Simulation summary

ScReNi4 (F-43m)
functional: hybrid DFT (HSE06)
remark: without LO-TO splitting
top optical phonon: 387 cm⁻¹

W3TiC4 (Cmmm, No. 65)
functional: LDA (VWN)
density of states within about 0.2 eV of the Fermi level: 0.428 states/eV per atom

Al3BAs3Sb (P3m1, No. 156)
functional: hybrid DFT (HSE06)
bulk modulus: 75 GPa

SrO (P63/mmc), started as wurtzite
functional: DFT (r2SCAN)
energy of formation: -2.89 eV per atom
experiment: SrO (Fm-3m): formation enthalpy -592 kJ/mol (298 K, Kubaschewski thermochemical tables)

Nb2Ti3Ir (R-3m, No. 166), lattice parameters set to Zr2Ti3Ir values
functional: DFT-PBEsol
density of states within about 0.2 eV of the Fermi level: 1.036 states/eV per atom

IrRh (P4/mmm, No. 123)
functional: DFT (r2SCAN)
density of states within about 0.2 eV of the Fermi level: 1.064 states/eV per atom
mean Fermi velocity: 6.157 10⁵ m/s
Drude plasma energy (mean over directions): 9.928 eV
Drude plasma energy (in the basal plane): 10.01 eV
Drude plasma energy (along c): 9.772 eV
resistivity times mean free path, ρλ (mean over directions): 3.705 10⁻¹⁶ Ω m²

ZnSe2C2O6F6 (R-3, No. 148)
functional: DFT (LDA)
mean electron mass: 0.94 electron masses

Sr2BiF2 (I4/mmm, No. 139)
functional: SevenNet-0 (machine-learned potential)
lowest optical phonon at the zone centre (negative if imaginary): 57.01 cm⁻¹

GePbS4 (I-4, No. 82)
functional: DFT-PBEsol
bulk modulus: 14 GPa

RaGaO6I (P312, No. 149)
functional: r2SCAN+D4
hole mass (harmonic mean over directions): 2.104 m_e

3R-NbS2 (R3m, No. 160), +3% [11-20]/[0001] shear strain
functional: HSE06+D3(BJ)
remark: without LO-TO splitting
top optical phonon: 412 cm⁻¹
experiment: unstrained NbS2 (3-layer polytype, R3m): highest zone-centre phonon 450 cm⁻¹ (Raman spectroscopy)

TlAlPAs (R3m, No. 160)
functional: SevenNet-l3i5 (machine-learned potential)
lowest optical phonon at the zone centre (negative if imaginary): 36.28 cm⁻¹

AsNS2F6 (C2/m, No. 12), under 1 GPa pressure
functional: r2SCAN+D3(BJ)
longest distance from As to its first shell of neighbours: 1.741 Å
change in volume: -4.870 %

Cu2Ga2Sn (P-3m1)
functional: DFT (r2SCAN)
resistivity times mean free path, ρλ (along c): 7.343 10⁻¹⁶ Ω m²

BaHfSb2O8 (C2/m, No. 12)
functional: SevenNet-0+D3(BJ) (machine-learned potential)
lowest optical phonon at the zone centre (negative if imaginary): -30.37 cm⁻¹

SrAuGe3 (I4mm, No. 107), lattice parameters set to SrAuSn3 values
functional: DFT-PBEsol
remark: doubtful
resistivity at 300 K: 97.4 μΩ cm

Ba2BiSbO6 (C2/m), +1% uniaxial strain along [100]
functional: rVV10
volume: 16.4 Å³ per atom
experiment: unstrained Ba2BiSbO6 (C2/m): volume 15.54 Å³/atom (diffraction)

BaCdSn (P63mc)
functional: DFT-PBEsol
bulk modulus: 36 GPa

MgBeZn4Se6 (P3m1, No. 156)
functional: DFT-PBEsol
hole mass (harmonic mean over directions): 0.325 m_e
shear modulus (Hill average): 26.65 GPa
Young's modulus (Hill average): 70.09 GPa
elastic constant C11: 103.8 GPa
elastic constant C12: 44.20 GPa

Y2ZrNiCu2Al3 (Amm2, No. 38)
functional: DFT (r2SCAN)
volume: 17.9 Å³ per atom

CaSnN2 (I-42d, No. 122)
functional: hybrid DFT (HSE06)
volume: 15.9 Å³ per atom

LaTi2Si2N (I4/mmm), on the lattice of LaRu2Si2N
functional: DFT (LDA)
density of states within about 0.2 eV of the Fermi level: 1.051 states/eV per atom

BaPt3P (P4mm)
functional: PET-MAD-S 1.6 (machine-learned potential)
energy of formation: -0.88 eV per atom

Ca4TeSeF4 (Cmmm), +1% biaxial strain in the (001) plane
functional: DFT (r2SCAN)
calculated smallest direct gap: 2.865 eV